DFT results

CdSiP2 (space group I-42d) was studied in PBEsol, where its theoretical smallest direct gap equals 1.246 eV. Measurements on it find a smallest direct gap of 2.71 eV (300 K, reflectance spectra). delafossite CuGaO2 (space group R-3m) (+1.5% uniaxial strain along [11-20], other dimensions held) was studied in HSE06, where its theoretical smallest direct gap equals 3.703 eV, its energy relative to the unstrained cell equals 1.651 meV/atom and its uniaxial stress, positive in tension equals 3.615 GPa. As measured, unstrained CuGaO2 (Pna21) has a band gap of 1.47 eV (powder, diffuse reflectance absorption edge). Within HSE06+D3(BJ), KCl2 (space group C2/m) is found to have a theoretical smallest direct gap of 3.856 eV. AsInO3 (space group #62) was studied in Hartree-Fock, where its theoretical smallest direct gap equals 10.83 eV. Within TPSSh, C16H10O4S10 (space group #2) (2 GPa) is found to have a theoretical smallest direct gap of 1.278 eV. Within MGGAC, Sn2PtSe6 (space group C2/m) (-2% biaxial strain in the (001) plane) is found to have a theoretical smallest direct gap of 1.547 eV. Within rev-vdW-DF2, PdO2F2 (space group P-1) (at 0.5 GPa) is found to have a theoretical smallest direct gap of 0.976 eV. the barium strontium indium arsenide Ba2SrIn2As4 (space group #12) (under biaxial strain of +2.4% in the (001) plane) was studied in PBEsol (remark: doubtful: the gap is so narrow that the bands may be crossed or inverted), where its theoretical smallest direct gap equals 0.120 eV. Within HSE06, a two-dimensional structure of scandium aluminum chloride ScAlCl6 (biaxial strain ε∥ = +3%) is found to have a theoretical smallest direct gap of 5.301 eV. Within r2SCAN+rVV10, Li2BaPH (space group #63) is found to have a theoretical smallest direct gap of 1.572 eV. C8H20AuF6N4P (space group #12) (1 GPa) was studied in TPSSh (remark: doubtful: the k-points may have missed a band edge, or a crossing of bands), where its theoretical smallest direct gap equals 4.529 eV. Hg4Zn2S3Te3 (space group P3m1) (at 6 GPa) was studied in B3LYP, where its theoretical smallest direct gap equals 0.582 eV. K3AlF6 (space group I4/m) (on the lattice of Rb3AlF6) was studied in evGW@r2SCAN, where its theoretical smallest direct gap equals 11.35 eV. Within HSE06, zircon-type ScVO4 (space group I41/amd) (+1.5% biaxial strain in the (110) plane) is found to have a theoretical smallest direct gap of 4.171 eV, an energy relative to the unstrained cell of 3.460 meV/atom and a mean in-plane stress, positive in tension of 3.273 GPa. As measured, unstrained ScVO4 (I41/amd) has an optical gap of 3.49 eV (77 K, lowest band of the luminescence excitation spectrum). BaSrLaBiO6 (space group #8) (at the lattice parameters of BaSrLaTaO6) was studied in PBEsol, where its theoretical smallest direct gap equals 2.437 eV. Within WC, SbAsTe3 (space group #11) is found to have a theoretical smallest direct gap of 0.505 eV. Within HSE06, Sr3CaO12 (space group C2) (+3.6% shear strain between [010] and [001]) is found to have a theoretical smallest direct gap of 4.540 eV and a hole mass (harmonic mean over directions) of 2.183 m_e. Within r2SCAN, beta-RbCuC2 is found to have a theoretical smallest direct gap of 2.087 eV. Within rVV10, C14H4Se12 (space group #2) is found to have a theoretical smallest direct gap of 0.862 eV. Within ωB97X, the rubidium lithium aluminum hydride RbLi3Al4H4 (space group #6) is found to have a theoretical smallest direct gap of 4.547 eV. Within revTPSS, Pb3Ti2SnO9 (space group Cm) (-3% uniaxial strain along [001]) is found to have a theoretical smallest direct gap of 2.587 eV. Within HSE06+D3, C5H14ClN3 (space group P21/c) (at 4 GPa) is found to have a theoretical smallest direct gap of 5.895 eV. Within r2SCAN+rVV10, CCl2F3I (space group #64) is found to have a theoretical smallest direct gap of 2.432 eV. Within GW (G0W0 from r2SCAN), Ga2PAs (space group #8) is found to have a theoretical smallest direct gap of 2.164 eV. When GaP0.5As0.5 (alloy, F-43m) is measured, the smallest direct gap is 2.04 eV (polycrystal, 1e+17 carriers per cm³, 300 K, electroreflectance).